We ran DFT (r2SCAN) on mercury selenide (HgSe) in I-43m, no. 217 and found that its mean atomic volume is 37.9 Å3/atom. Measurements on HgSe (F-43m) find a volume of 28.07 Å³/atom (diffraction).
When copper oxide (CuO) in P3221, no. 154 is calculated with rev-vdW-DF2, the mean atomic volume is 9.5 Å3/atom. When CuO (C2/c) is measured, the volume is 10.13 Å³/atom (diffraction).